DFT results

trigonal GaIn2NSb2 (P3m1, No. 156), -1.5% biaxial strain in the (11-20) plane; r2SCAN; cell parameter a: 4.118 Å; lattice constant c: 10.31 Å; crystallographic density Dx: 6.023 g/cm^3; ⟨dNN⟩: 2.398 Å; minimum distance from Sb to its nearest neighbors: 2.568 Å; largest Sb–ligand distance in the first coordination shell: 2.838 Å
Cd2GeSiSb4 (I-4), at 3 GPa; HISS; calculated Eg: 1.07 eV
monoclinic Rb3BAs2 (C2/c, No. 15); r2SCAN; volume: 34.9 A^3/atom; vs expt.: volume = 34.62 Å³/atom (diffraction)
hexagonal LuFrS2 (P63/mmc, No. 194); PET-MAD-S 1.6+D3(BJ) (machine-learned potential); ΔHf: -2.07 eV/atom
orthorhombic HgCu2SiSe2Te2 (Fmm2, No. 42); PBEsol; frequency of the lowest Γ-point optical mode (negative values denote imaginary frequencies): 26.99 cm-1
cubic Hf2TaZr (Fm-3m, No. 225); SCAN; ΔHf: 0.17 eV/atom
rhombohedral Ba4As2HBr (R-3m, No. 166), +1.5% biaxial strain in the (0001) plane; SOGGA; calculated minimum direct energy gap: 1.271 eV
orthorhombic HfGe2TiO8 (Cmmm, No. 65); r2SCAN; bulk elastic modulus: 241 GPa
rhombohedral HfZnO3 (R3c, No. 161), +1.5% uniaxial strain along [1-100]; HSE06; calculated minimum direct energy gap: 5.304 eV
orthorhombic NiCoB2 (Amm2, No. 38); optB88-vdW; ΔHf: -0.27 eV/atom
tetragonal Ir2VNb (P4/mmm, No. 123); PET-OMat-S (machine-learned potential); frequency of the lowest Γ-point optical mode (negative values denote imaginary frequencies): 88.26 cm-1
orthorhombic BaS2 (barium disulfide) (Immm, No. 71); PBEsol; ΔHf: -1.45 eV/atom
ZrTiNbAu (P4mm); PBEsol (remark: doubtful); average vF: 3.319 10⁵ m/s
NbNi3 (Pm-3m); PBEsol; volume: 12.0 A^3/atom; vs expt.: NbNi3 (Pmmn): volume = 12.44 Å³/atom (diffraction)
hexagonal AsTeBr (P63mc, No. 186); HSE06+D3(BJ); calculated minimum direct energy gap: 1.426 eV
Zr2Zn2GaSn (P-6m2), on the lattice of Zr2Zn2GaAl; HSE06; D(E) averaged from about 0.2 eV below to about 0.2 eV above EF: 0.218 states/eV per atom
cubic Ir3Mn (Pm-3m, No. 221); LDA; calculated Eg: 0.00 eV
tetragonal CuLi2RbSe2 (I4mm, No. 107); PBEsol+D3; harmonic average of the effective mass of holes over crystal directions: 0.925 mₑ; elastic stiffness coefficient c11: 43.13 GPa; elastic stiffness coefficient c12: 11.18 GPa; elastic stiffness coefficient c13: 24.72 GPa; elastic stiffness coefficient c33: 55.46 GPa
MnP-type nickel monosilicide (Pnma, No. 62), +3% biaxial strain in the (001) plane; PET-OMat-S (machine-learned potential); volume: 12.4 A^3/atom; vs expt.: unstrained NiSi (Pnma): volume = 12.10 Å³/atom (diffraction)
Ag4Al (Cmmm); PET-OMat-S (machine-learned potential) (remark: without LO-TO splitting); ω_max(Γ): 266 cm-1
tetragonal LiZr5 (P4/mmm, No. 123); MS-PBEl; ΔHf: 0.10 eV/atom
tetragonal GaRu2W (P4/mmm, No. 123); PBEsol; frequency of the lowest Γ-point optical mode (negative values denote imaginary frequencies): 156.9 cm-1
monoclinic Au2ScLuO6 (P2/m, No. 10), +1.5% biaxial strain in the (100) plane; PET-MAD-S 1.6 (machine-learned potential) (remark: without LO-TO splitting); ω_max(Γ): 734 cm-1
trigonal SnHf2S2Se4 (P3m1, No. 156), +1.5% biaxial strain in the (0001) plane; HSE06+D3(BJ); calculated minimum direct energy gap: 2.093 eV; energy relative to the unstrained structure: 4.915 meV atom⁻¹; mean biaxial stress (tension positive): 2.308 GPa
scheelite-type yttrium vanadate; PET-OMAD-S (machine-learned potential) (remark: without LO-TO splitting); ω_max(Γ): 818 cm-1; vs expt.: highest zone-centre phonon = 829 cm⁻¹ (Raman)
rhombohedral Pt2NaS3 (R-3m, No. 166), on the lattice of NaPt2Se3; r2SCAN; calculated Eg: 1.22 eV
RbY2TlS4 (P-6m2); PBEsol; harmonic average of the effective mass of holes over crystal directions: 0.855 mₑ; Hill-averaged shear modulus GH: 27.70 GPa; aggregate Young's modulus Y (VRH): 69.85 GPa; elastic stiffness coefficient c11: 86.46 GPa; elastic stiffness coefficient c12: 30.15 GPa
tetragonal Ni2AgTa (I4/mmm, No. 139); MACE-MPA-0 (machine-learned potential); volume: 14.2 A^3/atom
orthorhombic Zn2Mg2STe3 (Pmm2, No. 25); r2SCAN+D4; volume: 28.0 A^3/atom
orthorhombic Mo5Ta (Cmmm, No. 65); optB88-vdW; D(E) averaged from about 0.2 eV below to about 0.2 eV above EF: 0.530 states/eV per atom
SiC (I212121); r2SCAN; cell parameter a: 4.378 Å; b: 4.477 Å; lattice constant c: 8.965 Å; crystallographic density Dx: 3.031 g/cm^3; ⟨dNN⟩: 1.802 Å; vs expt.: SiC (4-layer polytype, P63mc): density = 3.2 g/cm³ (ceramic, sintered, mixed 4H/6H, powder with 1.69 wt% O)
monoclinic Y6SbAs3Se2 (C2, No. 5); LDA (remark: doubtful: it includes the strain energy of another functional's geometry); ΔHf: -1.68 eV/atom